Within GGA-PBE, ZnNi3O4 (C2/m) is found to have a net magnetization of 0.25 μ_B/atom.
Within GGA-PBE, orthorhombic AgNa$_{3}$S$_{2}$ (Ibam, orthorhombic) is found to have an atomic volume of 23.8 Å3/atom. In experiments on it, the volume is 23.06 Å³/atom (diffraction).
Mg3FeO4(OH) (P-3m1) was studied in r²SCAN+rVV10, where its energetic preference for ferromagnetism over the lowest-lying alternative ordering equals -337 meV per magnetic atom.
Within r²SCAN, tetragonal InAu$_{2}$Er$_{2}$ (P4/mbm, tetragonal) is found to have a formation energy per atom of -0.93 eV per atom.
Within r²SCAN, monoclinic Cr$_{2}$Pb$_{3}$O$_{8}$ (C2/c, monoclinic) (bands: r2scan) is found to have a W (frontier d-orbital bandwidth) of 0.85 eV, a dominant hopping parameter t for the frontier d bands of 0.088 eV, a dimension of the network formed by the dominant hoppings t$_{ij}$ of 3 and a spread in frontier d-orbital energies ε$_{d}$ of 0.12 eV.
monoclinic AlBS$_{3}$ (Cc, monoclinic) was studied in HSEsol, where its theoretical smallest direct band-gap energy E$_{g}$,dir equals 3.66 eV, its ρ equals 2.67 g/cm3 and its formation energy with respect to competing phases equals 38 meV per atom.
ZrCu2Al3 (P6/mmm) was studied in r²SCAN, where its net magnetization equals 0.00 μ_B/atom.
cubic K$_{3}$SbTe$_{4}$ (I$\bar{4}$3m, cubic) was studied in HSE06, where its theoretical bandgap equals 1.14 eV.